| crystal | space group | case | theory | remark | result | experiment |
|---|---|---|---|---|---|---|
| NaAcFeH<sub>6</sub> | P3m1 | neutral hydrogen self-interstitial, 27-atom cell | LDA | doubtful | net spin moment of the cell 0.001 μB; largest spin moment on one atom 0.000 μB | - |
| Fe<sub>3</sub>Co<sub>4</sub> | R-3m | neutral missing iron atom (next to 8 Co), 28-atom cell | r2SCAN | - | density of states within about 0.4 eV of the Fermi level 0.516 states/eV per atom; spin polarisation near the Fermi level -49.23 %; net spin moment of the cell 59.55 μB; largest spin moment on one atom 2.920 μB | - |
| Ag<sub>3</sub>TeSe<sub>4</sub> | Pmn2<sub>1</sub> | - | mBEEF | - | density of states within about 0.4 eV of the Fermi level 0.398 states/eV per atom | - |
| Nb<sub>2</sub>FePtSn<sub>2</sub> | I-42d | - | HSE06 | - | shear modulus (Hill average) 74.58 GPa; Young's modulus (Hill average) 196.6 GPa; elastic constant C11 295.2 GPa; elastic constant C12 128.0 GPa; elastic constant C13 119.2 GPa; elastic constant C33 297.0 GPa | - |
| K2FeC4O4 | Fddd | Ru substituting for Fe, 1 in 4 | DD-PBE0 | - | calculated widest gap near the Fermi level 5.567 eV; calculated gap between filled and empty levels 5.567 eV | - |
| A15 V<sub>3</sub>Ir | Pm-3n | lithium dopant on an iridium site, 1 in 8 | MS-B86bl | doubtful: it includes the strain energy of another functional's geometry | substitution energy 4.20 eV | - |
| Mg<sub>2</sub>NbIn | P4/mmm | cadmium dopant on an indium site, 1 in 8 | SG4 | - | density of states within about 0.4 eV of the Fermi level 0.418 states/eV per atom | - |
| ordered Zr<sub>2.5</sub>Ti<sub>2.5</sub>Ge<sub>3</sub> | Amm2 | neutral missing zirconium atom (next to 5 Ge, 5 Ti and 5 Zr), 32-atom cell, from the pure elements | vdW-DF2 | doubtful: it includes the strain energy of another functional's geometry | formation energy 2.10 eV | - |
| Ti<sub>2</sub>InN(11-20) | P6<sub>3</sub>/mmc | 6.1 Å film | r2SCAN | - | surface energy 1.86 J/m² | - |
| HfCuGe<sub>2</sub>(1 0 1) | P4/nmm | 3.5 Å film | HSE06 | - | calculated band gap 0.00 eV | bulk HfCuGe2 (P4/nmm): band gap = 0 eV (a metal, no gap) |
| Sb<sub>2</sub>SeTe<sub>2</sub> | C2/m | ultrathin sheet, 1 layer | HSE06+D3 | - | calculated smallest direct gap 1.176 eV | bulk Sb2SeTe2 (R-3m): band gap = 0.34 eV (296 K, optical transmission) |
| Zr<sub>4</sub>N<sub>3</sub>(1 0 0) | I4/mmm | 9.1 Å film | HSEsol | - | work function 2.68 eV | - |
| V2W2BC3 | Cm | - | SCAN | doubtful: it includes the strain energy of another functional's geometry | formation energy 0.10 eV per atom | - |
| Nb<sub>5</sub>B<sub>2</sub>As | Fmmm | - | rev-vdW-DF2 | - | density of states within about 0.4 eV of the Fermi level 0.322 states/eV per atom | - |
| AgRhGeS<sub>4</sub> | Imma | neutral missing rhodium atom, 28-atom cell, from the pure elements | PET-OMat-S+D3(BJ) (machine-learned potential) | - | formation energy 4.43 eV | - |
| 2H-silicon carbide | - | gold dopant on a silicon site, 6.25% Au | DD-PBE0 | - | calculated widest gap near the Fermi level 1.540 eV; net spin moment of the cell 2.999 μB; largest spin moment on one atom 0.592 μB | undoped SiC (2H, P63mc): band gap = 3.3 eV (indirect) |
| TiVO<sub>4</sub> | P2<sub>1</sub>/m | phosphorus dopant on an oxygen site (site 4 of 4), 1 in 16 | PBEsol+SOC | - | net spin moment of the cell 2.999 μB; largest spin moment on one atom 0.889 μB; largest orbital moment on one atom, in size 0.020 μB | - |
| PbAt<sub>2</sub> | R-3m | ultrathin sheet, 3 layers | r2SCAN+rVV10 | - | electron affinity 3.84 eV | - |
| TiTa<sub>2</sub>VC<sub>3</sub> | R3m | nitrogen dopant on a carbon site (next to 3 Ta and 3 V), 1 in 12 | r2SCAN | - | lattice constant a 3.064 Å; lattice constant c 29.72 Å; mean distance from the doped site to its 6 nearest neighbours 2.112 Å; change in volume per atom -0.321 % | - |
| FeCo2Pd2Pt | Cm | - | PBEsol | doubtful: the cell and its end members may not have kept one structure | energy of mixing from FeCo2Pd3 and FeCo2Pt3 in the P3m1 structure -10.18 meV/atom | - |
| PdSe<sub>6</sub>Cl<sub>2</sub> | P2<sub>1</sub>/c | neutral missing palladium atom, 36-atom cell | rVV10 | - | calculated widest gap near the Fermi level 0.804 eV; calculated gap between filled and empty levels 0.000 eV | - |
| MgPdGa | P-62m | - | SevenNet-0 (machine-learned potential) | - | shear modulus (Hill average) 18.20 GPa; Young's modulus (Hill average) 50.92 GPa; elastic constant C11 126.4 GPa; elastic constant C12 88.85 GPa; elastic constant C13 77.31 GPa; elastic constant C33 77.30 GPa | - |
| potassium peroxide(1 1 0) | Cmce | 9.6 Å film | LDA | doubtful: it includes the strain energy of another functional's geometry | surface energy 0.47 J/m² | - |
| Ge3Si2C | I-4m2 | - | r2SCAN+D3(BJ) | - | density of states within about 0.2 eV of the Fermi level 0.023 states/eV per atom | - |